Calculated properties

Ti3NbC2 (space group Imm2) by DFT (PBEsol) -> density of states within about 0.4 eV of the Fermi level 0.605 states/eV per atom
CdAl7 (space group P2/m, No. 10), Zn substituting for Al (Zn_Al) (site 4 of 5), with 3.57% zinc by DFT (PBE) -> lattice constant a 5.021 Å, lattice constant b 2.930 Å, lattice constant c 9.707 Å, mean distance from the doped site to its 12 nearest neighbours 2.878 Å, change in volume per atom -0.225 %
baddeleyite-type hafnium dioxide by DFT (PBE) -> calculated smallest direct gap 4.109 eV; vs lab value: smallest direct gap = 5.61 eV (monoclinic, powder, 300 K, diffuse reflectance)
moissanite-6H (silicon carbide), N substituting for C (N_C) (site 2 of 3), 1 in every 24 substituted by rSCAN (remark: doubtful) -> net spin moment of the cell 0.161 μB, largest spin moment on one atom 0.009 μB
Ba3P4 (space group Cc, No. 9), Y substituting for Ba (Y_Ba) (site 2 of 2), 1 in every 12 substituted by r2SCAN+rVV10 -> substitution energy 0.57 eV
ullmannite nickel antimony sulfide (001) surface, 6.0 Å thin film by DFT (PBE) -> mean distance to the nearest neighbour 2.354 Å, distance between the film's outermost nuclei 4.484 Å, shortest distance between two atoms 2.231 Å
Ta2Nb2C3N (space group P3m1, No. 156) by DFT (PBEsol) (remark: doubtful: the cell and its end members may not have kept one structure) -> energy of mixing from TaNbN2 and TaNbC2 in the P-6m2 structure -15.03 meV/atom
HfZrC2 (space group P-6m2), (11-20) surface, 6.7 Å film by DFT (PBEsol) -> density of states within about 0.2 eV of the Fermi level 0.605 states/eV per atom
TiNbRu4Al2 (space group R-3m), neutral Ru-on-Al antisite, 32-atom cell, from the pure elements by DFT (PBEsol) -> formation energy 2.50 eV
BaMg2 (10-10) surface (space group P6_3/mmc, No. 194), 17.0 Å thin film by DFT (r2SCAN) -> work function 2.33 eV
Sn2GeSiO8 (space group P-1) by DFT (PBEsol) -> volume 10.3 Å³/atom
MgHg2Zn3O6 (space group C2), (100) surface, 5.1 Å film by DFT (PBEsol) -> electron affinity 4.17 eV
ordered W0.5Mo0.5 (010) surface (space group Cmmm, No. 65), 6.7 Å thin film by DFT (PBEsol) (remark: doubtful) -> density of states within about 0.2 eV of the Fermi level 0.881 states/eV per atom
YAl3N4 (100) surface (space group C2/m, No. 12), 9.9 Å thin film by DFT (PBE) -> mean distance to the nearest neighbour 1.962 Å, distance between the film's outermost nuclei 8.965 Å, shortest distance between two atoms 1.773 Å
potassium tantalum oxide (KTaO3) (space group Amm2, No. 38) by PET-MAD-S 1.6 (machine-learned potential) -> volume 12.8 Å³/atom; vs lab value: KTaO3 (Pm-3m): volume = 12.69 Å³/atom (298 K, diffraction)
scheelite hafnium germanate, Bi substituting for Ge (Bi_Ge), 1 in every 4 substituted by DFT (PBE) -> calculated widest gap near the Fermi level 2.332 eV, calculated gap between filled and empty levels 0.000 eV
MnBi2Te4 (space group R-3m, No. 166), nanosheet, thickness 1 layer by vdW-DF-C09 -> ionization energy 4.77 eV
LaNi2Si2, film with its surfaces parallel to the (100) planes, ~8 Å thick, indexed on the ordered crystal's axes, outermost La replaced by Ca by r2SCAN+rVV10 (remark: doubtful) -> density of states within about 0.2 eV of the Fermi level 0.503 states/eV per atom
tetragonal tungstic oxide (space group P4/ncc, No. 130), N substituting for O (N_O) (next to 1 W), with 8.33% nitrogen by PBE0 -> calculated gap between filled and empty levels 0.000 eV, net spin moment of the cell 1 μB, largest spin moment on one atom 0.560 μB
rock-salt MgSe (space group Fm-3m) by DFT (PBEsol) -> volume 20.2 Å³/atom
ordered ZnS0.6Se0.4 (11-20) surface (space group R3m, No. 160), 5.8 Å thin film by DFT (PBEsol) -> electron affinity 3.55 eV
Sr2AgAuBi2 (space group P-6m2), (11-20) surface, 9.8 Å film by PBE+D4 -> ionization energy 3.82 eV
ordered Ba0.5Sr0.5Rh2Ge2 (010) surface (space group C2/m, No. 12), 8.4 Å thin film by DFT (PBE) (remark: doubtful: it includes the strain energy of another functional's geometry) -> surface energy 1.12 J/m2
ordered MgSn0.5Si0.5N2 (space group I-4, No. 82) by DFT (PBEsol) -> hole mass (harmonic mean over directions) 1.062 m_e, shear modulus (Hill average) 76.65 GPa, Young's modulus (Hill average) 196.9 GPa, elastic constant C11 226.7 GPa, elastic constant C12 103.3 GPa